- tetragonal Sc2SbSe in P4/mmm: hybrid DFT (HSE06) elastic-constant Debye temperature T_D 354.5 K
- rhombohedral TlSbTe2 in R3m: DFT (LDA) V/N 32.4 Å3/atom; vs experimental value: TlSbTe2 (R-3m): volume 32.93 Å³/atom (diffraction)
- hexagonal SrGa2P2 in P63/mmc: DFT (r2SCAN) elastic-constant Debye temperature T_D 399.6 K
- orthorhombic LaYPt2 in Amm2: PET-MAD-S 1.6 (machine-learned potential) (remark: without LO-TO splitting) highest-frequency Γ mode without LO–TO splitting 146 cm-1
- trigonal Pb5SnS5Se in P3m1: hybrid DFT (HSE06) calculated bandgap energy 0.69 eV
- tetragonal PtPd2Cu in P4/mmm: hybrid DFT (HSE06) frequency of the lowest Γ-point optical mode (negative values denote imaginary frequencies) 130.4 cm-1
- rhombohedral Mg4ZnO5 in R3m: hybrid DFT (HSE06) V/N 11.9 Å3/atom
- cubic Pt6AuAs in Fm-3m: HISS (remark: without LO-TO splitting) highest-frequency Γ mode without LO–TO splitting 198 cm-1
- K2SnH6 in Fm-3m: hybrid DFT (HSE06) calculated bandgap energy 2.23 eV
- rhombohedral KLuTe2 in R-3m: PET-OMAD-S+D3(BJ) (machine-learned potential) formation energy per atom -1.16 eV/atom
- trigonal HfZr2Se3Te3 in P3m1: MS-PBEl DOS within ~0.2 eV of E_F 0.205 states/eV per atom
- monoclinic InAl3AsSb3 in Cm, under 3 GPa pressure: DFT (r2SCAN) V/N 27.6 Å3/atom
- tetragonal MoRuAu in I4mm: optB88-vdW formation energy per atom 0.19 eV/atom
- trigonal Al3PAsSb in P3m1: DFT (PBEsol) CBM effective mass 0.33 m0
- cubic TlRbHgTe in F-43m: DFT (PBEsol) harmonic mean of the directional hole effective masses 0.837 m0, elastic stiffness c11 28.21 GPa, elastic stiffness c12 18.20 GPa, elastic stiffness c44 -0.15 GPa, 50th-percentile optical transition energy 2.527 eV
- HfMo2PtS8 in C2/m: SevenNet-0 (machine-learned potential) polycrystalline shear modulus in the Voigt-Reuss-Hill approximation 15.68 GPa, aggregate Young's modulus Y (VRH) 41.73 GPa, ν_H 0.330, v_L (polycrystal) 3.266 km s⁻¹, aggregate shear-wave velocity V_S 1.644 km s⁻¹, elastic-constant Debye temperature T_D 203.6 K